Computed values

Task: estimate the HSE06 result for Na3NbSe4 (Fdd2).
Answer: computed minimum direct band gap 2.54 eV and computed band gap with SOC 2.51 eV

Q: What does r2SCAN give for calcium titanium tin oxide (CaTi4Sn3O12) (P2_1/m, monoclinic)?
A: The average volume per atom is 14.3 A^3/atom.

Q: What does r2SCAN+rVV10 give for Bi2OS2 (P4/nmm, tetragonal)?
A: The computed minimum direct band gap is 1.08 eV.
As measured, Bi2OS2 (P4/nmm) has an optical gap of 0.99 eV (from a Tauc plot that assumes a direct transition, at an unstated temperature, by diffuse reflectance, on a powder).

Q: What does r2SCAN give for zirconium tin nitride (Zr11Sn2N10) (R-3m, rhombohedral)?
A: The density ρ is 7.39 g/cc, the energy relative to the most stable decomposition products is 37 meV per atom, the atomization energy per atom is 6.80 eV/atom and the DOS at the Fermi level is 0.12 per eV per atom.

Task: estimate the r2SCAN+U+rVV10 result for rubidium molybdenum rhenium oxide (RbMoReO7) (Cmc2_1, orthorhombic).
Answer: average volume per atom 14.8 A^3/atom

Q: What does the study of a defect (r2SCAN, against HSE06's band edges) give for P on S's site in HgZn3S4 (Pmn21)?
A: The energy of formation of the defect with the Fermi energy at the gap centre, in the growth limit that favours it is 1.35 eV.

Q: What does r2SCAN give for silver copper iodide (Ag5Cu2I8) (P-42m, tetragonal)?
A: The elastic shear modulus is 6 GPa and the elastic modulus is 16 GPa.

Q: What does r2SCAN give for bismuth magnesium selenide (Bi2MgSe4) (P4_122, tetragonal)?
A: The elastic shear modulus is 25 GPa and the elastic modulus is 62 GPa.

Q: What does r2SCAN give for La3AsS3 (R3c, rhombohedral)?
A: The density ρ is 5.59 g/cc, the energy relative to the most stable decomposition products is 3 meV per atom and the atomization energy per atom is 5.67 eV/atom.

Task: estimate the r2SCAN+rVV10 result for Mg4Cd4O(O2)F12 (R3m, rhombohedral).
Answer: computed band gap 2.34 eV

Q: What does r2SCAN+rVV10 give for the (110) surface of ZrTe (I41md)?
A: The surface formation energy is 1.35 J/m2.

Q: What does r2SCAN give for silver iron sulfide (Ag2FeS3) (Cc, monoclinic)?
A: The maximum local magnetic moment is 3.28 Bohr magnetons, the volume magnetization μ_0M is 0.00 T, the absolute value of the spin polarization at E_F is 0.00 % and the magnetic energy difference ΔE = E_other − E_FM (lowest-energy other order) is -44 meV per magnetic atom.

Task: estimate the r2SCAN result for LuScAl intermetallic (P4mm, tetragonal).
Answer: elastic shear modulus 41 GPa and elastic modulus 102 GPa

Q: What does r2SCAN+rVV10 give for MgCdZn3Se5 (R3m)?
A: The total magnetic moment per atom is 0.00 μ_B/atom.

Q: What does r2SCAN give for VRu3Ir2 intermetallic (Cmcm, orthorhombic)?
A: The Drude plasma frequency for E ∥ a is 4.81 eV, the plasma frequency ω_p along b is 4.70 eV and the ħω_p,c is 3.79 eV.

Task: estimate the r2SCAN result for Ni5As4Te2 (P-3m1, trigonal).
Answer: total magnetic moment per atom 0.00 μ_B/atom